Simulation summary

## MgCu2Al in C2/m
optPBE-vdW results
V/N: 14.4 Å³/atom

## B4AsP3 in P63mc
DFT-PBEsol results
V/N: 12.0 Å³/atom

## Ga3As3Te4Se2 in P-1, #2
PET-OMAD-S (machine-learned potential) results
V/N: 23.8 Å³/atom

## scheelite-type calcium molybdate, -1% biaxial strain in the (001) plane
DFT-r2SCAN results
V/N: 12.8 Å³/atom
measured: unstrained CaMoO4 (I41/a): volume 12.98 Å³/atom (diffraction)

## Ta4MnCo in I422, #97
DFT-PBEsol results
V/N: 15.3 Å³/atom

## Hf2RuAl3 in R-3m, #166
DFT-PBEsol results
V/N: 16.4 Å³/atom

## CdHg4SeTe4 in R3m, +4.5% biaxial strain in the (11-20) plane
SevenNet-l3i5 (machine-learned potential) results
V/N: 37.5 Å³/atom

## Ca2Au in Cmce, #64, +0.5% uniaxial strain along [100]
r2SCAN+SOC results
V/N: 34.0 Å³/atom

## KCl2 in C2/m, #12
PET-OMAD-S (machine-learned potential) results
V/N: 31.0 Å³/atom

## Ti2AgAl3 in Cmmm, #65
TM results
V/N: 15.9 Å³/atom

## Y4Te3 in R-3m
DFT (LDA) results
V/N: 28.6 Å³/atom

## aluminum thiophosphate (AlPS4) in I-4, #82, -1% biaxial strain in the (001) plane
PET-OMAD-S (machine-learned potential) results
V/N: 21.8 Å³/atom
measured: unstrained AlPS4 (P222): volume 23.99 Å³/atom (diffraction)